Simulation summary

Ge2MgNi2O8 (#165) was studied in r2SCAN, where its maximum local spin moment equals 1.960 μB. In the lab, unstrained Ba2InSe5Y (Cmc21) shows a volume of 29.37 Å³/atom (153 K, diffraction). Ba2InSe5Y (#36) (ε_biax = +4.5% in the (001) plane) was studied in r2SCAN, where its cell volume per atom equals 31.8 Å^3/atom. Within GW (G₀W₀@PBEsol), AlB3N4 (#187) (external pressure of 6 GPa) is found to have a calculated band gap of 3.53 eV. As measured, unstrained CuGaS2 (I-42d) has a volume of 18.75 Å³/atom (diffraction). Within r2SCAN, chalcopyrite CuGaS2 (I-42d) (+2.4% biaxial strain in the (100) plane) is found to have a cell volume per atom of 18.9 Å^3/atom. platinum monogermanide (PtGe) (#216) was studied in revTPSS, where its electronic DOS in a window of about ±0.2 eV centered on the Fermi energy equals 0.420 states/eV per atom and its average vF equals 9.618 10⁵ m/s. ordered BaIn0.5Ga0.5O2F (#139) was studied in HSE06, where its calculated smallest valence-to-conduction band gap at the same k-point equals 3.313 eV. Measurements on unstrained WO3 (P21/c) find a volume of 13.22 Å³/atom (diffraction). monoclinic tungsten(VI) oxide (#14) (ε_biax = -1.6% in the (001) plane) was studied in PBE, where its cell volume per atom equals 13.4 Å^3/atom. CoRuTaTi (#99) (ε_biax = +1% in the (110) plane) was studied in PBE, where its calculated band gap equals 0.00 eV. Experimentally, LiPd2Si (Fm-3m) has a Debye temperature of 230 K (polycrystal, calorimetric, T³ term of the low-temperature heat capacity). Within PET-OMAD-S (machine-learned potential), Heusler LiPd2Si is found to have a longitudinal sound velocity vl (polycrystalline) of 4.937 km/s, a vt (polycrystal) of 2.056 km/s and an elastic Debye temperature θD of 297.4 K. Within PBE, As12Mn2V (#15) is found to have a maximum local spin moment of 0.950 μB. As measured, W (Im-3m) has a volume of 15.85 Å³/atom (298 K, diffraction). Within BLYP, tungsten (W) (#229) is found to have a cell volume per atom of 16.7 Å^3/atom. Within r2SCAN, CuO4Zn3 (#6) is found to have a calculated band gap of 0.00 eV. HfNiSi (#216) (external pressure of 8 GPa) was studied in HSE06, where its calculated smallest valence-to-conduction band gap at the same k-point equals 1.584 eV. Within SCAN, CN2Nb2W (#6) (remark: doubtful: it includes the strain energy of another functional's geometry) is found to have a formation energy from the elements of -0.73 eV/atom. Within PBEsol, ordered Ga0.5Al0.5As (#8) (-1.5% [100] uniaxial strain) is found to have a calculated band gap of 0.99 eV. Within PBE, Ni3PdSi4 (#6) (ε_biax = +0.75% in the (100) plane) is found to have a calculated band gap of 0.00 eV. Experimentally, InTaO4 (P2/c) has a volume of 11.98 Å³/atom (diffraction). Within SevenNet-0 (machine-learned potential), wolframite indium tantalate is found to have a cell volume per atom of 12.5 Å^3/atom. In the lab, KNbO3 (Amm2) shows a volume of 12.94 Å³/atom (diffraction). Within MS2, orthorhombic perovskite potassium niobate is found to have a cell volume per atom of 13.3 Å^3/atom. RhV3 (#223) was studied in optB86b-vdW (remark: doubtful), where its electronic DOS in a window of about ±0.2 eV centered on the Fermi energy equals 0.803 states/eV per atom. Within PBEsol, ordered In0.5Ga0.5N (#160) is found to have a density ρ of 6.582 g/cm³, a ⟨dNN⟩ of 1.992 Å, a unit-cell edge length a of 3.350 Å, a c-axis length of 16.55 Å and a mean distance d_avg of the 4 nearest atoms from the N site of 2.060 Å. Measurements on BaTiO3 (P4mm) find an electron mass of 6.5 m_e. rhombohedral BTO was studied in vdW-DF-cx, where its conduction-band effective mass equals 0.90 m₀. NaHF2 (R-3m) (-3.6% uniaxial strain along [0001], other dimensions held) was studied in PBEsol, where its strain energy equals 4.858 meV per atom and its uniaxial stress (+ tensile, − compressive) equals -3.546 GPa. Within CHGNet 0.3.0 (machine-learned potential), hexagonal Rb3Sb (P63/mmc) (+1.2% biaxial strain in the (0001) plane) is found to have a strain energy of 1.222 meV per atom and a mean in-plane normal stress in the tension-positive convention of 0.312 GPa. CdNiPt2 (#12) was studied in revTPSS, where its electronic DOS in a window of about ±0.2 eV centered on the Fermi energy equals 1.013 states/eV per atom and its average vF equals 3.253 10⁵ m/s. As measured, ZrAs (P63/mmc) has a volume of 20.16 Å³/atom (diffraction). rocksalt zirconium monoarsenide was studied in PBEsol, where its cell volume per atom equals 19.8 Å^3/atom. molysite (FeCl3) (R-3) was studied in LDA (remark: doubtful), where its conduction-band effective mass equals 2.50 m₀. Within SevenNet-l3i5 (machine-learned potential), CoCu3MnPd3 (#115) is found to have a minimum optical phonon frequency ω_min at the Γ point (imaginary modes negative) of 77.15 cm^-1. Within LDA, ReSTe (#160) is found to have an electronic DOS in a window of about ±0.2 eV centered on the Fermi energy of 0.775 states/eV per atom and an average vF of 3.053 10⁵ m/s. Within PBE, ordered Y3Ga0.5Al0.5N4 (#156) is found to have a calculated smallest valence-to-conduction band gap at the same k-point of 1.163 eV. B3CFeNd (#55) was studied in PBE, where its formation energy from the elements equals -0.28 eV/atom. InLaLi2 (#225) was studied in SCAN, where its formation energy from the elements equals -0.44 eV/atom. Within PET-OMat-S (machine-learned potential), ordered FeGe0.25Si0.75 (#146) is found to have a compression modulus of 196 GPa.